Computed values

triclinic C4H5N3Te (space group P-1, no. 2)
functional: HSE06+D3(BJ)
computed smallest direct gap: 3.834 eV
hole mass (harmonic mean over directions): 2.425 m_e
shear modulus (Hill average): 4.97 GPa
Young's modulus (Hill average): 13.18 GPa
Poisson's ratio (Hill average): 0.325

Ba2BiTaO6 (space group R-3), at 12 GPa
functional: PBEsol
lattice constant a: 5.955 Å
lattice constant c: 14.07 Å
density: 8.769 g/cm³
mean distance to the nearest neighbour: 2.120 Å
shortest distance from Ba to its first shell of neighbours: 2.581 Å
longest distance from Ba to its first shell of neighbours: 2.581 Å

monoclinic Ni3Pd2Fe2 (space group C2/m, no. 12), -0.8% equibiaxial strain in (001)
functional: r²SCAN
net moment: 1.25 μB/atom

orthorhombic CuZn7 (space group Fmmm, no. 69), -3% equibiaxial strain in (010)
functional: PBEsol
volume: 13.2 Å³/atom

rhombohedral sulfur (S) (space group R-3m, no. 166)
functional: SCAN+rVV10
volume: 22.1 Å³/atom
measured: S (Fddd): volume = 26.15 Å³/atom (293 K, diffraction)

cubic MoNbBa2O6 (space group Fm-3m, no. 225), at p = 10 GPa
functional: PBEsol
remark: not the ground state
spin polarisation near the Fermi level: 9.16 %
largest spin moment on one atom: 0.112 μB

rhombohedral AlAgBa2 (space group R3m, no. 160)
functional: PBEsol
bulk modulus: 13 GPa

tetragonal TaPb2ScO6 (space group P4/mbm, no. 127), -3% [100] uniaxial strain
functional: SevenNet-0 (machine-learned potential)
volume: 13.6 Å³/atom

BeHg3Te4 (space group I-42m)
functional: SevenNet-0 (machine-learned potential)
shear modulus (Hill average): 10.36 GPa
Young's modulus (Hill average): 28.30 GPa
elastic constant C11: 44.87 GPa
elastic constant C12: 31.55 GPa
elastic constant C13: 30.52 GPa
elastic constant C33: 40.99 GPa

tetragonal Y2Ba2O5 (space group P4/mmm, no. 123)
functional: SevenNet-0 (machine-learned potential)
elastic constant C44: 35.80 GPa
Poisson's ratio (Hill average): 0.379

Hf4MnRh3 (space group P4/mmm), +2.4% uniaxial strain along [110]
functional: WC
density of states within about 0.2 eV of the Fermi level: 0.613 states/eV per atom

trigonal Nb2Mg4O9 (space group P3, no. 143)
functional: HSEsol
computed band gap: 3.79 eV

hexagonal PbAgEr (space group P-62m, no. 189)
functional: MACE-MPA-0 (machine-learned potential)
volume: 24.4 Å³/atom

trigonal ordered Zr0.5Ti0.5C (space group P-3m1, no. 164)
functional: PBEsol
volume: 11.3 Å³/atom

orthorhombic WRuO5 (space group Amm2, no. 38), +0.75% equibiaxial strain in (100)
functional: PBEsol
density of states within about 0.2 eV of the Fermi level: 0.241 states/eV per atom
energy relative to the unstrained cell: 1.972 meV/atom
mean in-plane stress, positive in tension: 3.755 GPa

tetragonal ordered Hf0.25Zr0.75O2 (space group P-4m2, no. 115)
functional: r²SCAN
mean electron mass: 0.90 m_e

rhombohedral ScBi2TiO6 (space group R3, no. 146), in the TiBi2FeO6 lattice
functional: HSE06
remark: doubtful: a missing or small moment may come from starting with too little spin, or none
density of states within about 0.2 eV of the Fermi level: 0.192 states/eV per atom

trigonal ordered Cd0.125Zn0.875O (space group P3m1, no. 156)
functional: HSE06@PBE
computed band gap: 1.69 eV

KAuTeSe2 (space group C2/c)
functional: PET-OMat-S+D3(BJ) (machine-learned potential)
remark: without LO-TO splitting
top optical phonon: 227 cm-1

M'-lutetium tantalate (space group P2/c, no. 13)
functional: HSE06
extinction coefficient at 589 nm: 0.000

RbNa2VO4 (space group I-42m)
functional: DD-r2SCANH
computed band gap: 7.62 eV

monoclinic Al6NiCuRh4 (space group C2/m, no. 12)
functional: vdW-DF-cx
density of states within about 0.4 eV of the Fermi level: 0.401 states/eV per atom

tetragonal PdMn3Ti4 (space group P4/mmm, no. 123), +0.8% [110] uniaxial strain
functional: PBEsol
net moment: 0.05 μB/atom

trigonal Zn3Al3Si2TaO14 (space group P321, no. 150)
functional: PBEsol
computed band gap: 3.30 eV